DFT results

indium iodide InI [Cmcm]; rev-vdW-DF2; enthalpy of formation: -0.50 eV per atom; vs observed: formation enthalpy -116.3 kJ/mol, or -0.6027 eV/atom (298 K)
celestine (SrSO4) [Pnma]; hybrid DFT (HSE06); enthalpy of formation: -2.31 eV per atom; vs observed: formation enthalpy -1459 kJ/mol, or -2.5203 eV/atom (celestine, 298 K)
SrB4O7 [Pmn2_1]; DFT (r2SCAN); enthalpy of formation: -2.82 eV per atom; vs observed: formation enthalpy -3332.6 kJ/mol, or -2.8783 eV/atom (orthorhombic, 298 K)
WCl6 [R-3]; DFT-LDA; enthalpy of formation: -1.09 eV per atom; vs observed: formation enthalpy -593.7 kJ/mol (298.15 K)
ScOs2 [P63/mmc]; r²SCAN0; enthalpy of formation: -0.43 eV per atom
CdSb-type ZnAs; BEEF-vdW; enthalpy of formation: -0.13 eV per atom
GaMo4S8 [F-43m]; DFT (PBEsol); enthalpy of formation: -0.86 eV per atom
lanthanum silver antimonide LaAgSb2 [P4/nmm]; r²SCAN, corrected for spin-orbit coupling; enthalpy of formation: -0.85 eV per atom
MnNb2O6 [Pbcn]; BLYP; enthalpy of formation: -2.58 eV per atom
chalcopyrite CdGeAs2; vdW-DF-cx; enthalpy of formation: -0.04 eV per atom; vs observed: formation enthalpy -0.168 eV/atom
B20 PtAl; HSEsol; enthalpy of formation: -1.23 eV per atom; vs observed: formation enthalpy -1.04 eV/atom (298 K)
spinel HgIn2S4; DFT (r2SCAN); enthalpy of formation: -0.64 eV per atom
cubic SrCl2; PET-OMATPES (a learned potential that was trained on r²SCAN), at its own relaxed structure and not DFT's; enthalpy of formation: -2.84 eV per atom; vs observed: formation enthalpy -828.9 kJ/mol, or -2.864 eV/atom (cubic, 298 K)
scheelite SrWO4; r²SCAN+rVV10; enthalpy of formation: -2.92 eV per atom; vs observed: formation enthalpy -1639 kJ/mol (298 K, Barin's thermochemical tables)
δ-Y2S3 [P2_1/m]; PBE+D3; enthalpy of formation: -2.19 eV per atom; vs observed: formation enthalpy -2.446 eV/atom (298 K)
YGa2 [P6/mmm]; DFT (PBEsol); enthalpy of formation: -0.72 eV per atom; vs observed: formation enthalpy -204.3 kJ/mol (powder, high-temperature direct synthesis calorimetry)
titanite-type CaSi2O5; r²SCANh; enthalpy of formation: -3.15 eV per atom; vs observed: CaSi2O5 (P-1): formation enthalpy -2483 kJ/mol, or -3.217 eV per atom (by high-temperature oxide melt calorimetry)
Dy4GaSbS9 [Aea2]; HSE06+D3; enthalpy of formation: -1.84 eV per atom
titanium gallium nitride Ti2GaN [P6_3/mmc]; rev-vdW-DF2; enthalpy of formation: -1.31 eV per atom
Sc-Cu compound ScCu2 [I4/mmm]; optB86b-vdW; enthalpy of formation: -0.28 eV per atom
monoclinic CrS; rVV10; enthalpy of formation: -0.49 eV per atom; vs observed: formation enthalpy -155.6 kJ/mol (monoclinic, 298 K)
AlB2-type VB2 [P6/mmm]; DFT (PBE); enthalpy of formation: -0.74 eV per atom; vs observed: formation enthalpy -203.76 kJ/mol (298 K)
cesium mercury sulfide Cs2Hg3S4 [Ibam]; r²SCAN0; enthalpy of formation: -0.79 eV per atom
FeB-type YPt; vdW-DF-cx; enthalpy of formation: -1.27 eV per atom; vs observed: formation enthalpy -208 kJ/mol (powder, direct synthesis calorimetry at 1473 K)
CsOH [Cmc2_1]; optB86b-vdW; enthalpy of formation: -1.41 eV per atom; vs observed: CsOH (Cmcm): formation enthalpy -416.2 kJ/mol (298.15 K)
Cs2CdSn3Se8 [P212121]; PBE0; enthalpy of formation: -0.78 eV per atom
L12-ordered Mn3Ir; DFT-LDA; enthalpy of formation: -0.07 eV per atom
potassium blue bronze (K3Mo10O30); r²SCANh; enthalpy of formation: -2.12 eV per atom
Pb2V2O5(SeO3)2 [P-1]; revPBE+D3 (remark: D3 may have made this false); enthalpy of formation: -1.48 eV per atom
cesium lutetium sulfide CsLu7S11 [Cmce]; hybrid DFT (HSE06); enthalpy of formation: -2.22 eV per atom
demicheleite-(Cl) (BiSCl); LAK; enthalpy of formation: -0.81 eV per atom; vs observed: formation enthalpy -207.5 kJ/mol (powder, 298 K, decomposition pressure measurements)
Bi2Ge3O9 [P6_3/m]; PBE+D3; enthalpy of formation: -1.54 eV per atom